DFT results

At the HSE level, Hg3PbS4 (space group I-42m, tetragonal) (remark: without LO-TO splitting) shows a highest-frequency Γ mode without LO–TO splitting of 275 cm⁻¹.

At the HSE level, Ti3AuN (space group Pm-3m) (+1% biaxial strain in the (001) plane) shows a calculated band gap of 0.00 eV.

At the r²SCAN level, ordered Ge0.5Si0.5O2 (space group Cmmm, orthorhombic) (+2% equibiaxial strain in (001)) shows a strain energy of 9.023 meV per atom and a mean in-plane stress (negative in compression) of 8.593 GPa.

According to PET-MAD-S 1.6 (machine-learned potential), RhNaRb2I6 (space group P-3m1, trigonal) has an average volume per atom of 41.1 A^3/atom.

At the HSE12 level, ordered Ag5Si0.5Ge0.5 (space group Imm2, orthorhombic) shows an average volume per atom of 17.3 A^3/atom.

According to GGA-PBEsol, Mn5Al (space group P4/mmm) has a polycrystalline shear wave velocity of 3.618 km/s and a Debye temperature (elastic) of 542.1 K.

At the LDA level, VCu2LiSeS3 (space group Cm, monoclinic) (remark: doubtful) shows an average electron effective mass of 2.45 m₀.

At the r²SCAN level, kesterite copper cadmium germanium selenide (space group I-4, tetragonal) (remark: without LO-TO splitting) shows a highest-frequency Γ mode without LO–TO splitting of 248 cm⁻¹. Measurements on Cu2CdGeSe4 (Pmn21) find a highest zone-centre phonon of 277 cm⁻¹ (powder, 295 K, micro-Raman).

According to r²SCAN, CoAlGe (space group P4/nmm) has an average volume per atom of 14.1 A^3/atom.

At the r²SCAN+D3(BJ)-ATM level, β-germanium nitride (external pressure of 10 GPa) shows an average volume per atom of 11.7 A^3/atom.

According to GGA-PBEsol, CoPt2Cu3 (space group Cmcm) has a mixing enthalpy with respect to P63/mmc CoCu and P63/mmc PtCu of 21.94 meV per atom, a Poisson's ratio (Voigt–Reuss–Hill average) of 0.350, a vL (polycrystal) of 4.645 km/s, a polycrystalline shear wave velocity of 2.229 km/s and a Debye temperature (elastic) of 320.4 K.

At the r²SCAN+D4 level, RbO2Cl (space group Cmcm) (on the lattice of KO2Cl) shows a lowest Γ-point phonon frequency excluding acoustic modes (imaginary reported as negative) of 40.56 cm⁻¹, an ε∞ (isotropic average) of 2.678 and a directionally averaged long-wavelength refractive index of 1.637.

According to rVV10, 1T-titanium diselenide (space group P-3m1, trigonal) ([11-20] axis strained uniaxially by +2.4%) has a near-Fermi-level density of states (DOS, window half-width ≈ 0.2 eV) of 0.338 states/eV per atom, an average Fermi velocity of 3.109 10⁵ m/s, a strain energy of 3.860 meV per atom and a uniaxial stress σ (positive in tension) of 2.261 GPa.

At the LDA+SOC level, Zn2Ge (space group Fm-3m, cubic) (at the lattice parameters of Zn2Si) shows a near-Fermi-level density of states (DOS, window half-width ≈ 0.2 eV) of 0.200 states/eV per atom and an average Fermi velocity of 10.39 10⁵ m/s.

According to HSE, W2MoCr (space group Fm-3m) has a near-Fermi-level density of states (DOS, window half-width ≈ 0.2 eV) of 0.234 states/eV per atom and an average Fermi velocity of 4.217 10⁵ m/s.

At the AM05 level, Cu2PdHf2 (space group I4/mmm, tetragonal) shows a near-Fermi-level density of states (DOS, window half-width ≈ 0.2 eV) of 0.896 states/eV per atom.